DFT results

With HSE06 hybrid DFT, we obtain for tetragonal ordered BaSr0.5Ca3.5Zn (I4mm, #107) (same cell size and shape as Ba2SrCa7Mg2) a density of states within about 0.4 eV of the Fermi level of 0.881 states/eV per atom.
With HSE06 hybrid DFT, we obtain for trigonal Ga2AlN2P (P3m1, #156) (+2% biaxial strain parallel to (11-20), zero out-of-plane strain) a density of states within about 0.2 eV of the Fermi level of 0.045 states/eV per atom.
Calculations on triclinic In4AlBi2Sb3 (P1, #1) with HSE06 hybrid DFT yield a calculated band gap of 0.00 eV.
With PBEsol+DMFT, we obtain for L10 CoPt (P4/mmm) (+1.2% uniaxial strain along [110]) a largest lasting moment of a d shell in the paramagnet of 1.406 μB, a largest instantaneous moment of a d shell of 1.849 μB and a mass enhancement of the quasiparticles of 3.269.
With r2SCAN meta-GGA, we obtain for orthorhombic LaPd2Al (Pmmn, #59) a volume of 21.1 Å³/atom.
Calculations on rhombohedral double perovskite Ba2BiTaO6 with HSE06 hybrid DFT yield a calculated smallest direct gap of 3.646 eV. As measured, Ba2BiTaO6 (R-3) has a band gap of 3.2 eV (film, 40 nm, optical absorption).
Calculations on monoclinic LuTaS4 (C2/c, #15) with DFT (PBEsol) yield a calculated band gap of 0.21 eV.
With LAK, we obtain for tetragonal CaWO4 (I41/amd, #141) (remark: doubtful: it includes the strain energy of another functional's geometry) an energy relative to the I41/a structure of 59.75 meV/atom.
With vdW-DF-C09, we obtain for orthorhombic TaTi2Mo9 (Immm, #71) (remark: doubtful: it includes the strain energy of another functional's geometry) an energy of formation of -0.15 eV/atom.
With r2SCAN+rVV10, we obtain for monoclinic SnPbSi2CGe3 (Cm, #8) a calculated band gap of 0.00 eV.
With r2SCAN0, we obtain for tetragonal Pb7SnS8 (P4/mmm, #123) (remark: doubtful: the k-mesh, or the interpolation on it, may be too coarse) a calculated smallest direct gap of 1.198 eV.
Calculations on triclinic Nb5V3Au4 (P1, #1) with HSE06 hybrid DFT yield a density of states within about 0.4 eV of the Fermi level of 0.639 states/eV per atom.
With DFT (PBEsol), we obtain for tetragonal Sr3Sc2O6 (I4/mmm, #139) a hole mass (harmonic mean over directions) of 1.257 m_e, a shear modulus (Hill average) of 52.70 GPa, a Young's modulus (Hill average) of 136.7 GPa, an elastic constant C11 of 172.3 GPa and an elastic constant C12 of 110.5 GPa.
With DFT-LDA, we obtain for tetragonal KGaO2 (I-42d, #122) a calculated smallest direct gap of 3.094 eV.
Calculations on tetragonal La2InCd (P4/mmm, #123) with HSE06 hybrid DFT yield a volume of 31.0 Å³/atom.
Calculations on tetragonal HfSnO4 (I-4m2, #119) with DFT (PBEsol) yield a mean electronic relative permittivity of 4.178, a long-wavelength refractive index (mean over directions) of 2.044 and a birefringence (extraordinary less ordinary index) of 0.013.
With WC, we obtain for orthorhombic NbH (Cccm, #66) a density of states within about 0.2 eV of the Fermi level of 0.293 states/eV per atom and a mean Fermi velocity of 6.076 10⁵ m/s.
Calculations on BaMgPd2Zn (I-4m2) with r2SCAN+SOC yield a density of states within about 0.2 eV of the Fermi level of 0.351 states/eV per atom.
Calculations on monoclinic K4Pd2S5O (Cm, #8) with optPBE-vdW yield a volume of 22.1 Å³/atom.
Calculations on Ta3Cr (Immm) with HISS yield a density of states within about 0.2 eV of the Fermi level of 0.624 states/eV per atom and a mean Fermi velocity of 5.181 10⁵ m/s.
With DFT (PBEsol), we obtain for orthorhombic Li2H4O2BrI (Pmm2, #25) (+0.5% uniaxial strain parallel to [001]) (remark: doubtful: two programs disagree under PBEsol) a static permittivity of 11.4.
Calculations on tetragonal BeZn3Se4 (I-42m, #121) with DD-r2SCANH+SOC yield a calculated band gap of 3.31 eV.
Calculations on cubic Hg3PbS4 (P-43m, #215) with PET-OMAD-S (machine-learned potential) yield a bulk modulus of 54 GPa.
Calculations on Ag4Br2I3Cl3 (Cm) with rVV10 yield a volume of 29.2 Å³/atom.
Calculations on tetragonal AgLa2Y (P4mm, #99) with DFT (PBEsol) yield an energy of formation of -0.12 eV/atom.
With HSE06 hybrid DFT, we obtain for tetragonal NbNi2Si2 (I4/mmm, #139) a volume of 12.7 Å³/atom.
With OFR2, we obtain for monoclinic ordered Cs1.5Rb0.5AuAs0.5P0.5 (Pm, #6) a volume of 33.7 Å³/atom.
With r2SCAN meta-GGA, we obtain for orthorhombic ordered Ta2W0.5Mo0.5Ru (Amm2, #38) a density of states within about 0.2 eV of the Fermi level of 0.291 states/eV per atom.
Calculations on hexagonal LiGeSb (P63mc, #186) with r2SCAN+SOC yield a volume of 24.2 Å³/atom.
Calculations on tetragonal ZrTaNb (I4mm, #107) (same cell size and shape as TiTaNb) with HSE06 hybrid DFT yield a calculated band gap of 0.00 eV.
With PET-OMat-S (machine-learned potential), we obtain for tetragonal Ni8Sn (I4/mmm, #139) a bulk modulus of 182 GPa.
With HISS, we obtain for cubic Mn3Pt (Pm-3m, #221) a net moment of 3.37 μB/atom.